Computed values

* Au5MgAs [P4/mmm]: r²SCAN ρ_calc 13.84 g cm⁻³, mean NN distance 2.779 Å, unit-cell edge length a 4.136 Å, c-axis lattice parameter 7.602 Å, average first-shell bond length around the Au site 2.927 Å
* rock-salt MgSe [Fm-3m], -4.5% uniaxial strain along [111]: OFR2 E(ε) − E(0) 14.72 meV atom⁻¹, uniaxial normal stress (compression negative) -5.126 GPa
* Ga3InSb4 [I-42m]: PET-OMAD-S+D3(BJ) (machine-learned potential) heat of formation 0.0 eV per atom
* LiN3 [R-3m]: mBEEF volume 11 Å3/atom
* Al3Ga3N2Sb4 [P3m1]: PBEsol (remark: doubtful: the cell is unstable against strain in DFT) elastic modulus C11 30.93 GPa, elastic modulus C12 89.11 GPa, elastic modulus C13 42.64 GPa, elastic modulus C33 135.6 GPa, elastic modulus C44 22.51 GPa
* PtFeSrP2 [I-4m2]: PBEsol heat of formation -0.8 eV per atom
* Tl4SSe [C2/m]: r2SCAN+rVV10 B0 22 GPa
* AuTa [P4/mmm]: r²SCAN (remark: without LO-TO splitting) highest optical phonon frequency at Γ 149 1/cm
* Pb2SSe [I-42d]: HSE06 calculated minimum direct band gap 1.160 eV [measured: PbS0.5Se0.5 (alloy, Fm-3m): band gap = 0.33 eV (300 K)]
* LiKO [F-43m]: MACE-MPA-0+D3(BJ) (machine-learned potential) volume 16 Å3/atom
* MgCu2O4 [I41/a]: r2SCAN+D3(BJ) calculated electronic band gap 0.9 eV
* GaAgPd4P [P4/mmm]: r²SCAN heat of formation -0.5 eV per atom
* SrPt2Hg3 [P6/mmm], +3.38% shear strain between [0001] and [11-20]: MS-B86bl calculated electronic band gap 0.0 eV
* AlW5N6 [P3m1]: PBEsol heat of formation -0.4 eV per atom
* AlInTe3 [P21/m]: SCAN (remark: doubtful: it includes the strain energy of another functional's geometry) heat of formation -0.4 eV per atom
* CdZnH2O2F2 [Pm]: PBEsol calculated electronic band gap 2.1 eV
* Zn3CdTe4 [P3m1]: r²SCAN volume 30 Å3/atom
* Al4NbSc [F-43m]: HSE06 aggregate compressional wave velocity VP 7.962 km/s, aggregate shear-wave velocity VS 5.017 km/s, elastic-constant Debye temperature TD 643.6 K
* Sr5Te3SSe [Cm]: r²SCAN volume 34 Å3/atom
* YOF [P21/c]: DD-RSH-CAM+SOC calculated minimum direct band gap 8.818 eV [measured: YOF (R-3m): band gap = 7.2 eV (powder)]
* SnGe3Se4 [Cm]: HSE06 (remark: doubtful: it includes the strain energy of another functional's geometry) enthalpy of mixing ΔH_mix from the I4/m end members GeSe and SnSe 5.360 meV atom⁻¹
* PbGa2Te4 [Cccm]: MS0 heat of formation -0.3 eV per atom
* AlScBeSe4 [I-4]: PBEsol (remark: doubtful) hole conductivity effective mass (directional harmonic mean) 2.679 mₑ
* YScP2 [P4/mmm]: r²SCAN volume 21 Å3/atom